compound & symmetry & system & measured & theory & remark & result \\
\hline
L10 iron platinum & P4/mmm & +1.6% biaxial strain in (001), no Poisson relaxation & - & PBE & - & lowest zone-center optical phonon frequency (negative if imaginary) 146.7 cm⁻¹ \\
LaAlTe3 & P3m1 & - & - & PBE+D3(BJ) & - & compression modulus 29 GPa \\
Mn6IrPd & P-6m2 & +0.8% uniaxial strain along [0001] & - & LDA (VWN) & - & computed E_gap 0.00 eV \\
Sc2InGaO6 & R3 & -2% uniaxial strain parallel to [0001] & - & PBEsol & - & unit-cell parameter a 5.290 angstrom; unit-cell edge length c 13.88 angstrom; density 5.488 g/cc; ⟨d_NN⟩ 2.012 angstrom; shortest center-to-vertex distance in the O coordination polyhedron 1.957 angstrom; largest O–ligand distance in the first coordination shell 2.261 angstrom \\
rhombohedral Sb & R-3m & -1.5% biaxial strain in the (0001) plane, other dimensions held & - & PBE & doubtful & electronic DOS in a window of about ±0.2 eV centered on the Fermi energy 0.093 states/eV per atom \\
CsSrBr3 (cesium strontium bromide) & P1 & pressurized to 1 GPa & - & PBE & - & largest Sr–ligand distance in the first coordination shell 2.963 angstrom; relative change in volume ΔV/V_0 -5.132 % \\
TiMoN2F4 & Amm2 & - & - & PBE+D3(BJ) & - & formation enthalpy -1.91 eV per atom \\
Cu2SnPd & P-6m2 & - & - & PBE & - & ρλ figure of merit for c-axis transport 9.294 10⁻¹⁶ Ω m² \\
Ge4S5Se2Te & Cm & - & - & PBEsol & - & formation enthalpy -0.18 eV per atom \\
PbCdSe2 & P-6m2 & - & - & r2SCAN+rVV10 & - & average volume per atom 34.6 Å³/atom \\
NiCuIn2 & C2/m & - & - & PBEsol & - & formation enthalpy -0.14 eV per atom \\
LaHfNO2 & Pmma & - & - & r2SCAN & - & directionally averaged hole effective mass (harmonic mean) 0.631 m0 \\
ScTaCl8 & P2 & - & - & PBE+D3(BJ) & - & effective mass of electrons 2.75 m0 \\
α-moly disilicide & I4/mmm & - & highest zone-centre phonon = 440 cm⁻¹ (Raman scattering) & PBEsol & without LO-TO splitting & highest Γ-point phonon frequency 437 cm⁻¹ \\
ordered Hf0.5Zr0.5I4 & P2 & - & - & PBE+D3(BJ) & - & lowest zone-center optical phonon frequency (negative if imaginary) 25.93 cm⁻¹; average high-frequency dielectric constant 5.497; long-wavelength refractive index n_∞ averaged over polarisation directions 2.345 \\
ordered Sc0.6Al0.4N & R-3m & -0.5% uniaxial strain parallel to [0001] & - & PBEsol & - & average volume per atom 10.0 Å³/atom \\
GaAlO3 & Cm & -0.75% biaxial strain parallel to (001) & GaAlO3 (alloy, R-3c): band gap = 6.45 eV (film, XPS energy-loss onset) & PBE+D3(BJ) & - & computed E_gap 3.27 eV \\
ordered Sc0.5In0.5N & C2/m & +1% biaxial strain parallel to (001) & - & LDA & - & average volume per atom 11.8 Å³/atom \\
ordered Ge0.5Si0.5C & P-6m2 & ε = +1% along [0001], all other strain components zero & - & PBEsol+D3(BJ)-ATM & without LO-TO splitting & highest Γ-point phonon frequency 937 cm⁻¹ \\
Li2BC2 & I4/mmm & constrained to the Ga2BC2 lattice & - & PBEsol & - & electronic DOS in a window of about ±0.2 eV centered on the Fermi energy 0.559 states/eV per atom \\
Si2C3 & I-4m2 & +2.4% uniaxial strain parallel to [001] & - & PBEsol & - & directionally averaged hole effective mass (harmonic mean) 0.538 m0; elastic strain energy 7.043 meV/atom; uniaxial stress (tension positive) 10.38 GPa \\
Ba2ZrPbO6 & Fm-3m & pressurized to 5 GPa & - & PBEsol & - & average high-frequency dielectric constant 5.087; long-wavelength refractive index n_∞ averaged over polarisation directions 2.256; Δn (n_e − n_o) 0.000 \\
Ba2SeI2 & Ibam & - & - & PBE & doubtful & effective mass of electrons 0.63 m0 \\
Sb2Se2Te & - & ultrathin sheet, in-plane uniaxial ε = +1.5%, ⊥ shortest lattice translation & - & HSE06@PBE & - & computed lowest direct bandgap 1.449 eV \\
cooperite (platinous sulfide) & - & +1.5% biaxial strain in (100), no Poisson relaxation & PtS (tetragonal, B17, P42/mmc): band gap = 0.64 eV (polycrystal, thermal gap, p-type) & r2SCAN & - & computed E_gap 0.61 eV \\
stishovite (SiO2) & P42/mnm & - & - & non-SCC DFTB (tight binding) & - & energy difference ΔE with respect to the P6222 phase 160.7 meV/atom \\
NbNF & Pmn21 & - & - & r2SCAN & doubtful & unit-cell edge length c 4.799 angstrom \\
NiAs-type SnCu & - & -4.5% uniaxial strain parallel to [0001] & - & PBE & - & electronic DOS in a window of about ±0.2 eV centered on the Fermi energy 0.330 states/eV per atom; mean Fermi velocity ⟨v_F⟩ 11.62 10⁵ m/s; uniaxial stress (tension positive) -7.127 GPa \\
GeSi2N4 & Cc & -2.4% uniaxial strain along [010] & - & r2SCAN & - & computed E_gap 3.84 eV \\
AlBNAs & R3m & pressurized to 2 GPa & - & r2SCAN+rVV10 & - & relative change in volume ΔV/V_0 -2.268 % \\
Zr3NiSi3 & C2/m & - & - & PBE & - & largest local magnetic moment (spin contribution) 0.000 μ_B \\
Ruddlesden–Popper Li2La2Ti3O10 & - & pressurized to 12 GPa & - & PBEsol & - & relative change in volume ΔV/V_0 -9.271 % \\